[HSE06 hybrid DFT] Cs3Sb2Br9 (cesium antimony bromide) in P-3m1: theoretical bandgap energy = 2.6 eV [lab value: optical gap = 2.66 eV (powder, exciton absorption peak)]
[r²SCAN0] GaBa2Se4 in P21/c: theoretical bandgap energy = 2.9 eV [lab value: band gap = 1.63 eV (UV/vis/NIR diffuse reflectance)]
[G₀W₀@r²SCAN] stibnite antimony trisulfide in Pnma, structure from r2SCAN with the rVV10 vdW correction: theoretical bandgap energy = 1.9 eV [lab value: band gap = 1.72 eV (orthorhombic, 298 K, direct)]
[DFT-LDA] SrIn2O4 (strontium indate) in Pnma: theoretical bandgap energy = 2.1 eV [lab value: band gap = 3.6 eV (tunnel structure)]
[r2SCAN meta-GGA] CoBr2 (cobalt(II) bromide) in P-3m1: theoretical bandgap energy = 1.6 eV [lab value: CoBr2 (P-3m1): band gap = 3.0 eV (film, 1 layer, scanning tunnelling spectroscopy)]
[DD-r²SCANH with spin-orbit coupling] CdTl4I6 in P4/mnc, structure from r2SCAN with the rVV10 vdW correction: theoretical bandgap energy = 2.7 eV [lab value: band gap = 2.8 eV]
[DD-RSH-CAM with spin-orbit coupling] wurtzite ZnO in P63mc, on the r2SCAN structure: theoretical bandgap energy = 3.9 eV [lab value: band gap = 3.3 eV (298 K)]
[r²SCANh] indium antimonide-I: theoretical bandgap energy = 0.5 eV [lab value: band gap = 0.18 eV (sphalerite, at Γ)]
[HSE06 hybrid DFT] hexagonal cerium(III) oxide, r2SCAN+U relaxed structure: theoretical bandgap energy = 2.9 eV [lab value: band gap = 2.4 eV (optical measurement)]
[CAM-B3LYP] bixbyite dysprosium oxide, using the r²SCAN-relaxed structure (remark: 4f levels left out): theoretical bandgap energy = 8.6 eV [lab value: band gap = 4.9 eV (optical edge)]
[rev-vdW-DF2] Na6Si3OS8 in P21/c: theoretical bandgap energy = 3.4 eV [lab value: Na6Si3OS8 (monoclinic): band gap = 3.57 eV]
[HSEsol] scheelite-type lead tungstate in I41/a: theoretical bandgap energy = 4.3 eV [lab value: band gap = 4.7 eV (thermoluminescence and photocurrent)]
[HSE06+D3] calcite-type vanadium borate: theoretical bandgap energy = 2.8 eV
[RPBE] low-temperature germanium disulfide in Fdd2 (remark: it relaxed far from the starting structure): theoretical bandgap energy = 2.1 eV [lab value: GeS2 (phase not stated): band gap = 3.4 eV]
[revPBE+D3] HgF2 (mercuric fluoride) in Fm-3m: theoretical bandgap energy = 1.1 eV
[an optimally tuned hybrid with spin-orbit coupling] BiSeI (bismuth selenoiodide) in Pnma, structure from r2SCAN with the rVV10 vdW correction: theoretical bandgap energy = 1.6 eV [lab value: band gap = 1.32 eV (SbSI type)]
[G₀W₀@r²SCAN+U] Fe2GeO4 (iron orthogermanate) in Fd-3m, r2SCAN+U relaxed structure: theoretical bandgap energy = 2.0 eV [lab value: optical gap = 2.3 eV (spinel, single crystal, approximate, optical absorption edge)]
[HSEsol] CaSiN2 in Pbca: theoretical bandgap energy = 4.8 eV [lab value: optical gap = 4.16 eV (orthorhombic, powder, diffuse reflection spectrum)]
[optB86b-vdW] BaZnOS (barium zinc oxysulfide) in Cmcm: theoretical bandgap energy = 2.3 eV [lab value: band gap = 3.9 eV (powder, diffuse reflectance)]
[G₀W₀@PBE] α-lithium oxide, using the r²SCAN-relaxed structure: theoretical bandgap energy = 7.8 eV [lab value: band gap = 8.0 eV]
[HSEsol] β-triniobium octabromide: theoretical bandgap energy = 1.1 eV [lab value: optical gap = 0.37 eV (layer-dimerized low-temperature phase, single crystal, FTIR transmission spectroscopy)]
[r2SCAN meta-GGA] hexagonal lanthanum bromide: theoretical bandgap energy = 3.5 eV [lab value: band gap = 5.9 eV]
[mBJ] NaAsSe2 in Pbca, structure from r2SCAN with the rVV10 vdW correction: theoretical bandgap energy = 1.5 eV [lab value: NaAsSe2 (Pc): optical gap = 1.87 eV (roughly, from a Tauc plot that assumes a direct gap, at room temperature, by diffuse reflectance, on a powder)]
[r²SCAN0] 1T-tin diselenide: theoretical bandgap energy = 2.3 eV [lab value: band gap = 1.2 eV (300 K, optical absorption)]